Calculated properties

PET-OMat-S (machine-learned potential) run on zinc blende InSb finished: G_VRH = 16.39 GPa, Young's modulus (Voigt–Reuss–Hill average) = 42.90 GPa, C11 = 50.10 GPa, C12 = 31.17 GPa, C44 = 23.66 GPa, Poisson's ratio (Hill) = 0.309; vs measured: shear modulus = 23 GPa (isotropic average), Young's modulus = 61.9 GPa (zincblende, isotropic polycrystal average), C11 = 67.2 GPa (ZnS type, single crystal, adiabatic), C12 = 37.88 GPa (zinc blende), C44 = 30.2 GPa (single crystal, 300 K), Poisson's ratio = 0.298 (isotropic average of measured elastic constants)
PET-OMat-S (machine-learned potential) run on Hf₂Nb₄B₄C (No. 5) finished: G_VRH = 133.4 GPa, Young's modulus (Voigt–Reuss–Hill average) = 326.4 GPa, largest normal-mode wavenumber at the simulation cell's Brillouin-zone center = 661.5 1/cm, energy of mixing ΔE_mix (reference states: Hf₂Nb₄C₅ and Hf₂Nb₄B₅, both in space group C2) = -18.03 meV per atom
DFT-PBE run on ordered In₀.₅Ga₀.₂₅Al₀.₂₅Sb (No. 111) (remark: doubtful) finished: G_VRH = 18.97 GPa, Young's modulus (Voigt–Reuss–Hill average) = 49.40 GPa, C11 = 58.91 GPa, C12 = 34.94 GPa, C13 = 30.61 GPa, C33 = 63.55 GPa
DFT-PBE run on ordered Sn₀.₅Si₀.₅O₂ (No. 5) finished: G_VRH = 14.27 GPa, Young's modulus (Voigt–Reuss–Hill average) = 33.90 GPa
PET-MAD-S 1.6 (machine-learned potential) run on ordered PbS₀.₈Se₀.₂ (No. 166) finished: G_VRH = 26.34 GPa, Young's modulus (Voigt–Reuss–Hill average) = 68.06 GPa, C11 = 88.23 GPa, C12 = 31.57 GPa, C13 = 44.03 GPa, C33 = 75.12 GPa
SevenNet-0 (machine-learned potential) run on Ca2SnGe (Amm2) finished: G_VRH = 14.99 GPa, Young's modulus (Voigt–Reuss–Hill average) = 39.92 GPa, Poisson's ratio (Hill) = 0.332
PET-OMat-S (machine-learned potential) run on ordered NbAs₀.₅P₀.₅ (No. 44) finished: G_VRH = 95.29 GPa, Young's modulus (Voigt–Reuss–Hill average) = 241.2 GPa
DFT-PBE run on zinc blende Si₀.₅Ge₀.₅ (No. 216) finished: G_VRH = 55.29 GPa, Young's modulus (Voigt–Reuss–Hill average) = 133.0 GPa, C11 = 130.3 GPa, C12 = 46.73 GPa, C44 = 66.68 GPa, Poisson's ratio (Hill) = 0.203
DFT (LDA) run on rock salt SnS finished: G_VRH = 34.11 GPa, Young's modulus (Voigt–Reuss–Hill average) = 87.67 GPa, C11 = 167.0 GPa, C12 = 18.41 GPa, C44 = 19.03 GPa, Poisson's ratio (Hill) = 0.285; vs measured: SnS (Pnma): shear modulus = 23.11 GPa (polycrystal, 97% dense, ultrasonic speeds), Young's modulus = 39.6 GPa (ultrasonic pulse echo), Poisson's ratio = 0.251 (polycrystal, 97% dense, ultrasonic longitudinal and transverse speeds)
SevenNet-0 (machine-learned potential) run on ordered MgSn₀.₅Si₀.₅N₂ (No. 4) finished: G_VRH = 71.49 GPa, Young's modulus (Voigt–Reuss–Hill average) = 183.4 GPa, largest normal-mode wavenumber at the simulation cell's Brillouin-zone center = 812.0 1/cm, Poisson's ratio (Hill) = 0.283, longitudinal wave speed c_L in a polycrystal = 7.516 km s⁻¹, shear sound speed (polycrystalline) = 4.137 km s⁻¹
MACE-MPA-0 (machine-learned potential) run on VMn7N2 (P4/mmm) finished: G_VRH = 85.65 GPa, Young's modulus (Voigt–Reuss–Hill average) = 216.0 GPa, C11 = 252.8 GPa, C12 = 104.6 GPa, C13 = 85.56 GPa, C33 = 297.9 GPa
DFT-r2SCAN run on anatase-type SnO₂ finished: G_VRH = 55.49 GPa, Young's modulus (Voigt–Reuss–Hill average) = 149.8 GPa, C11 = 322.5 GPa, C12 = 79.15 GPa, C13 = 121.7 GPa, C33 = 214.7 GPa; vs measured: SnO2 (P42/mnm): shear modulus = 98 GPa (polycrystal, 293 K), Young's modulus = 263 GPa (298 K)
PET-MAD-S 1.6 (machine-learned potential) run on Ca₂Pd₃AuSi₄ (No. 21) finished: G_VRH = 42.72 GPa, Young's modulus (Voigt–Reuss–Hill average) = 112.5 GPa, largest normal-mode wavenumber at the simulation cell's Brillouin-zone center = 389.8 1/cm, energy of mixing ΔE_mix (reference states: CaPd₂Si₂ and CaAu₂Si₂, both in space group I4/mmm) = -7.694 meV per atom, Poisson's ratio (Hill) = 0.316, longitudinal wave speed c_L in a polycrystal = 4.889 km s⁻¹
PET-OMat-S (machine-learned potential) run on LiGaSi (No. 216) finished: G_VRH = 47.36 GPa, Young's modulus (Voigt–Reuss–Hill average) = 113.6 GPa, C11 = 111.6 GPa, C12 = 38.67 GPa, C44 = 56.43 GPa, Poisson's ratio (Hill) = 0.199
PET-OMAD-S (machine-learned potential) run on ordered Ta₀.₅Nb₀.₅C (No. 187) finished: G_VRH = 119.7 GPa, Young's modulus (Voigt–Reuss–Hill average) = 312.0 GPa, C11 = 429.8 GPa, C12 = 148.5 GPa, C13 = 161.9 GPa, C33 = 612.7 GPa
PET-MAD-S 1.6 (machine-learned potential) run on ordered ZrSi₀.₅Ge₀.₅ (No. 31) finished: G_VRH = 76.96 GPa, Young's modulus (Voigt–Reuss–Hill average) = 190.7 GPa
DFT-PBE run on ordered GaAs₀.₂₅P₀.₇₅ (No. 215) finished: G_VRH = 48.43 GPa, Young's modulus (Voigt–Reuss–Hill average) = 118.8 GPa, energy of mixing ΔE_mix (reference states: GaP and GaAs, both in space group F4̄3m) = 7.358 meV per atom, Poisson's ratio (Hill) = 0.227, empirical Vickers hardness estimate = 7.313 GPa, longitudinal wave speed c_L in a polycrystal = 5.639 km s⁻¹
MACE-MPA-0 (machine-learned potential) run on cubic antiperovskite Sr₃PbO finished: G_VRH = 33.66 GPa, Young's modulus (Voigt–Reuss–Hill average) = 80.70 GPa, C11 = 81.31 GPa, C12 = 26.30 GPa, C44 = 38.53 GPa, Poisson's ratio (Hill) = 0.199
PET-OMat-S (machine-learned potential) run on TaAsP (No. 12) finished: G_VRH = 76.90 GPa, Young's modulus (Voigt–Reuss–Hill average) = 192.6 GPa
PET-OMAD-S+D3(BJ) (machine-learned potential) run on Zn₂NCl (No. 156) finished: G_VRH = 15.16 GPa, Young's modulus (Voigt–Reuss–Hill average) = 41.82 GPa, C11 = 138.3 GPa, C12 = 83.24 GPa, C13 = 18.58 GPa, C33 = 68.35 GPa
PET-OMat-S (machine-learned potential) run on Pt2NiCd (C2/m) finished: G_VRH = 49.92 GPa, Young's modulus (Voigt–Reuss–Hill average) = 136.6 GPa, Poisson's ratio (Hill) = 0.368, longitudinal wave speed c_L in a polycrystal = 3.978 km s⁻¹, shear sound speed (polycrystalline) = 1.817 km s⁻¹, θ_D from elastic constants = 245.0 K
SevenNet-0 (machine-learned potential) run on Cu2InAlO4 (P-6m2) finished: G_VRH = 36.43 GPa, Young's modulus (Voigt–Reuss–Hill average) = 100.4 GPa, C11 = 164.2 GPa, C12 = 85.57 GPa, C13 = 104.5 GPa, C33 = 442.9 GPa
PET-MAD-S 1.6 (machine-learned potential) run on ordered Ba₂MgInSi₁.₅Ge₀.₅ (No. 42) finished: G_VRH = 29.41 GPa, Young's modulus (Voigt–Reuss–Hill average) = 70.76 GPa, largest normal-mode wavenumber at the simulation cell's Brillouin-zone center = 353.7 1/cm, energy of mixing ΔE_mix (reference states: Ba₂MgInGe₂ and Ba₂MgInSi₂, both in space group Pmm2) = 1.054 meV per atom
SevenNet-l3i5 (machine-learned potential) run on W₂MoSi₆ (No. 21) finished: G_VRH = 76.33 GPa, Young's modulus (Voigt–Reuss–Hill average) = 204.2 GPa, Poisson's ratio (Hill) = 0.337, longitudinal wave speed c_L in a polycrystal = 6.024 km s⁻¹, shear sound speed (polycrystalline) = 2.985 km s⁻¹, θ_D from elastic constants = 417.7 K
PET-OMAD-S (machine-learned potential) run on TiPdPt₂Si₃Ge (No. 6) finished: G_VRH = 53.41 GPa, Young's modulus (Voigt–Reuss–Hill average) = 143.8 GPa, largest normal-mode wavenumber at the simulation cell's Brillouin-zone center = 386.2 1/cm
MACE-MPA-0 (machine-learned potential) run on β-Sn₃N₄ (No. 176) finished: G_VRH = 36.56 GPa, Young's modulus (Voigt–Reuss–Hill average) = 100.2 GPa, C11 = 178.1 GPa, C12 = 103.4 GPa, C13 = 93.08 GPa, C33 = 223.7 GPa; vs measured: Sn3N4 (γ, spinel, Fd-3m): shear modulus = 64 GPa (nanoindentation)
SevenNet-0 (machine-learned potential) run on Li2NbOsO6 (R-3) finished: G_VRH = 62.09 GPa, Young's modulus (Voigt–Reuss–Hill average) = 159.9 GPa, largest normal-mode wavenumber at the simulation cell's Brillouin-zone center = 754.9 1/cm
PET-MAD-S 1.6 (machine-learned potential) run on ordered Cd₀.₃₇₅Mg₀.₅Zn₀.₁₂₅S₀.₆₂₅Se₀.₃₇₅ (No. 8) finished: G_VRH = 18.78 GPa, Young's modulus (Voigt–Reuss–Hill average) = 50.68 GPa, largest normal-mode wavenumber at the simulation cell's Brillouin-zone center = 360.7 1/cm, energy of mixing ΔE_mix (reference states: Cd₃Zn₅S₅Se₃ and Cd₃Mg₅S₅Se₃, both in space group Cm) = 0.134 meV per atom
SevenNet-0 (machine-learned potential) run on ordered Al₂Sn₀.₅Si₀.₅O₅ (No. 38) finished: G_VRH = 87.24 GPa, Young's modulus (Voigt–Reuss–Hill average) = 226.2 GPa, largest normal-mode wavenumber at the simulation cell's Brillouin-zone center = 887.8 1/cm, energy of mixing ΔE_mix (reference states: Al₂SiO₅ and Al₂SnO₅, both in space group Cmcm) = 13.74 meV per atom, Poisson's ratio (Hill) = 0.296, longitudinal wave speed c_L in a polycrystal = 8.529 km s⁻¹
PET-OMAD-S (machine-learned potential) run on PbSiGe₂ (No. 8) finished: G_VRH = 26.05 GPa, Young's modulus (Voigt–Reuss–Hill average) = 67.36 GPa, largest normal-mode wavenumber at the simulation cell's Brillouin-zone center = 365.2 1/cm
MACE-MPA-0 (machine-learned potential) run on ordered Sn₀.₅Ge₀.₂₅Si₀.₂₅O₂ (No. 10) finished: G_VRH = 113.2 GPa, Young's modulus (Voigt–Reuss–Hill average) = 286.5 GPa, largest normal-mode wavenumber at the simulation cell's Brillouin-zone center = 797.1 1/cm
PET-OMat-S (machine-learned potential) run on V3AsP2 (Cmcm) finished: G_VRH = 102.2 GPa, Young's modulus (Voigt–Reuss–Hill average) = 250.6 GPa, largest normal-mode wavenumber at the simulation cell's Brillouin-zone center = 375.5 1/cm, energy of mixing ΔE_mix (reference states: VP and VAs, both in space group P63/mmc) = 8.067 meV per atom